Band gap: calculated and measured

LaTe3 (Cmcm). Calculations give 0.00 eV with r2SCAN+D4, 0.00 eV with r²SCAN, 0.00 eV with LDA, 0.00 eV with PBE and 0.00 eV with HSE06. Measurements give 0 eV (a metal, no gap).

UCu2Sn (P63/mmc). Calculations give 0.00 eV with PBE. Experiment gives 0 eV (ZrPt2Al type, a metal, no gap).

LaBe13 (Fm-3c). Calculations give 0.00 eV with r2SCAN+rVV10 and 0.00 eV with r²SCAN. Experiment gives 0 eV (a metal, no gap).

LaNi5 (P6/mmm). Calculations give 0.00 eV with LDA. In the lab it is 0 eV (Haucke compound, a metal, no gap).